With PET-OMat-S+D3(BJ) (machine-learned potential), we obtain for a neutral vacant Al site (site 1 of 2) in scandium indium aluminum oxide ScInAl2O6 (R3) (40-atom supercell, referenced to the pure elements) an E_form of 11.9 eV.
Calculations on the niobium titanium nitride Nb4TiN5 (I4/mmm) with r2SCAN meta-GGA yield a lattice parameter along the a axis of 3.080 Å and a c-axis length of 22.15 Å.
With GGA-PBE, we obtain for a Ti dopant on a Zr site in C15 ZrMo2 (Fd-3m) (1 out of 8) a substitution energy of 0.5 eV.
With GGA-PBE, we obtain for the (0 0 1) surface plane of rock-salt LiF (5.9 Å slab) an ionization energy of 7.6 eV. As measured, LiF (Fm-3m) has an ionisation energy of 12 eV (photoemission threshold, Eg + Ea).
With r2SCAN+D3(BJ), we obtain for Ga4TeSeS2 (Cm) an average spacing between adjacent layers of 8.021 Å.
Calculations on the (0001) surface plane of Na3As-type Rb3As (5.4 Å slab) with GGA-PBE yield a γ_surf of 0.2 J m⁻².
Calculations on the (0 1 0) surface plane of nickel antimonide NiSb2 (Pnnm) (6.4 Å slab) with GGA-PBE yield a density of states within about 0.2 eV of the Fermi energy of 0.898 states/eV per atom.
Calculations on a Ta dopant on a Hf site in hafnium titanium oxide HfTiO4 (P21212) (1 out of 4) with PBE0 yield a calculated energy gap between occupied and unoccupied states of 0.000 eV.
Calculations on Zr2CN (R-3m) with GGA-PBEsol yield a density of states within about 0.4 eV of the Fermi energy of 0.254 states/eV per atom.
With MACE-MPA-0 (machine-learned potential), we obtain for the sodium barium strontium phosphide Na3Ba2SrP3 (Amm2) an aggregate shear-wave velocity VS of 2.574 km s⁻¹ and a ΘD (elastic) of 281.2 K.
With DFT-LDA, we obtain for the (110) surface of CdSe (Fm-3m) (9.9 Å film) a γ_surf of 0.7 J m⁻².
Calculations on La7RuPdTe2 (Cm) with GGA-PBE yield a density of states within about 0.4 eV of the Fermi energy of 0.995 states/eV per atom.
Calculations on the (1 1 0) surface plane of beryllium cobalt silicide BeCo2Si (Fm-3m) (9.4 Å slab) with GGA-PBEsol yield a γ_surf of 2.6 J m⁻².
Calculations on the (0 0 1) surface plane of FeB-type TiSi (5.0 Å slab) with GGA-PBE yield a γ_surf of 2.4 J m⁻².
Calculations on the (11-20) surface plane of cadmium mercury telluride CdHgTe2 (P3m1) (11.5 Å slab) with SCAN (remark: doubtful: it includes the strain energy of another functional's geometry) yield a γ_surf of 0.2 J m⁻².
With HSE06 hybrid DFT, we obtain for the (11-20) surface plane of Hg2Mg3S4Se (R3m) (4.1 Å slab) a calculated bandgap of 3.0 eV.
Calculations on Cd4ZnHgTe6 (Pm) with PBEsol+D3 yield a cell volume per atom of 33 A^3/atom.
Calculations on L12 AlFe3 (Pm-3m) with GGA-PBE (remark: doubtful: it includes the strain energy of another functional's geometry) yield an E_f of -0.2 eV atom⁻¹. As measured, AlFe3 (Fm-3m) has a formation enthalpy of -78 kJ/mol (assessed experimental data).
Calculations on a Sb dopant on a Sn site in α-SnO (1 out of 16) with PBE+D3(BJ) yield a lattice parameter along the a axis of 3.831 Å, a c-axis length of 4.671 Å, an average distance from the dopant site to its 4 nearest neighbors of 2.127 Å and a relative change in volume per atom of -2.026 %.
Calculations on a (100)-cut slab of Hf4PtCd intermetallic (approximately 12 Å in thickness, {001}-oriented with respect to the parent tetragonal axes) with GGA-PBE yield a lattice parameter along the a axis of 3.288 Å, a b-axis lattice constant of 6.564 Å, a mean nearest-neighbour distance of 2.833 Å and a z_max − z_min of the atomic positions of 9.577 Å.
With r2SCAN meta-GGA, we obtain for the (11-20) surface of NiFe (P-6m2) (4.9 Å film) a magnetic moment per atom of 1.9 μB/atom.
With MACE-MPA-0 (machine-learned potential), we obtain for SnPbFeTaO6 (F-43m) (remark: not the ground state) a cell volume per atom of 13 A^3/atom.
Calculations on the (11-20) surface plane of InGa2PAs2 (P3m1) (8.1 Å slab) with HSE06 hybrid DFT yield a calculated bandgap of 1.8 eV.
With DFT-LDA, we obtain for a sheet of TaMoSe4 (Cm) (2 layers) a density of states within about 0.2 eV of the Fermi energy of 0.601 states/eV per atom.